Calculated properties

LDA predicts that KNO3 (Pmmn, #59) (started as P21/m) has a mean atomic volume of 12.2 Å³ per atom. Experimentally, KNO3 (R3m) has a volume of 15.04 Å³/atom (123 K, diffraction).
PBEsol predicts that HfO2 (Pca21) has a mean atomic volume of 10.9 Å³ per atom. When HfO2 (P21/c) is measured, the volume is 11.53 Å³/atom (diffraction).
WC predicts that Hf2WC3 (I4/mmm, #139) has a mean atomic volume of 11.5 Å³ per atom.
PBE+D3(BJ) gives WPBr (P-6m2) a mean atomic volume of 17.8 Å³ per atom.
LDA predicts that NiCuAl2 (Cmmm, #65) has a mean atomic volume of 13.8 Å³ per atom.
LDA gives Pb4SnS3Te2 (I4mm, #107) (+2% uniaxial strain along [110]) a mean atomic volume of 28.4 Å³ per atom.
MACE-MPA-0 (machine-learned potential) gives ordered CoGe0.25Si0.75 (R3, #146) (+0.5% uniaxial strain along [0001]) a mean atomic volume of 11.2 Å³ per atom.
PBE gives Mg2MnB6 (C2/m) a mean atomic volume of 8.9 Å³ per atom.
PBE predicts that Li2HgI4 (P-42m, #111) has a mean atomic volume of 38.5 Å³ per atom.
PBE+D3(BJ) gives ZrSnS3Se (P3m1, #156) (-0.75% uniaxial strain along [1-100]) a mean atomic volume of 22.6 Å³ per atom.
PBEsol predicts that B2 W0.5Mo0.5 (Pm-3m, #221) has a mean atomic volume of 15.5 Å³ per atom.
MACE-MPA-0 (machine-learned potential) predicts that IrCoAl2 (P4/mmm, #123) (+2% uniaxial strain along [110]) has a mean atomic volume of 12.8 Å³ per atom.
MACE-MPA-0 (machine-learned potential) predicts that CuH (P63mc, #186) has a mean atomic volume of 8.0 Å³ per atom. In experiments on it, the volume is 8.36 Å³/atom (diffraction).
PET-OMat-S (machine-learned potential) predicts that MoAl2 (P4/mmm) (+1.5% biaxial strain in the (001) plane) has a mean atomic volume of 19.6 Å³ per atom.
SevenNet-0 (machine-learned potential) predicts that Mn3ZnF8 (P-42m) (+2.4% uniaxial strain along [001]) has a mean atomic volume of 12.3 Å³ per atom.
rigid-ion Morse (force field) gives ordered Ba0.5Sr0.5TiO3 (Pm, #6) (remark: doubtful) a mean atomic volume of 12.4 Å³ per atom.
PBE predicts that ordered CdSe0.5Te0.5 (P-6m2, #187) has a mean atomic volume of 26.6 Å³ per atom.
rev-vdW-DF2 predicts that ordered Ge0.2Sn0.8C (R3m, #160) has a mean atomic volume of 17.0 Å³ per atom.
GFN1-xTB (tight binding) gives wurtzite GaN (at 16 GPa) a mean atomic volume of 11.5 Å³ per atom. In the lab, GaN (P63mc) at ambient pressure shows a volume of 11.52 Å³/atom (diffraction).
MACE-MPA-0 (machine-learned potential) gives Pb2ZrTiO6 (P4/mmm) a mean atomic volume of 13.8 Å³ per atom.
PBE predicts that KAs4O6I (P6/mmm, #191) has a mean atomic volume of 19.9 Å³ per atom. In experiments on KAs4O6I (P6/mmm), the volume is 18.35 Å³/atom (diffraction).
optB88-vdW gives Ga4P3As (Amm2) a mean atomic volume of 22.0 Å³ per atom.
r²SCAN predicts that Mg3Zr2O7 (Cmc21) has a mean atomic volume of 11.3 Å³ per atom.
PBE predicts that CoAg (Pm-3m, #221) has a mean atomic volume of 14.4 Å³ per atom.
PET-OMat-S (machine-learned potential) gives CaMnSSe (Cm, #8) a mean atomic volume of 21.7 Å³ per atom.
PBE gives rock-salt InTe (at 3 GPa) a mean atomic volume of 29.1 Å³ per atom. Experimentally, InTe (Fm-3m) at ambient pressure has a volume of 29.22 Å³/atom (diffraction).
PBE predicts that Er2Fe2CoCu (Amm2) has a mean atomic volume of 15.7 Å³ per atom.
MACE-MPA-0 (machine-learned potential) predicts that ordered Ba0.5Sr0.5HfO3 (P4/mmm, #123) (+1.6% biaxial strain in the (001) plane) has a mean atomic volume of 14.9 Å³ per atom.
PET-OMat-S (machine-learned potential) predicts that PtIn2 (Fm-3m, #225) (-2% biaxial strain in the (001) plane) has a mean atomic volume of 22.2 Å³ per atom. In the lab, unstrained PtIn2 (Fm-3m) shows a volume of 21.48 Å³/atom (diffraction).
PBE predicts that ScTa (P-3m1, #164) has a mean atomic volume of 20.6 Å³ per atom.
PBE gives ordered PtGe0.5Si0.5 (Pmma, #51) (+3% biaxial strain in the (001) plane) a mean atomic volume of 16.3 Å³ per atom.
PBEsol predicts that In6P3As2Sb (P1) (remark: doubtful: it relaxed to a cell whose proportions differ from the given one's by over 8%) has a mean atomic volume of 27.7 Å³ per atom.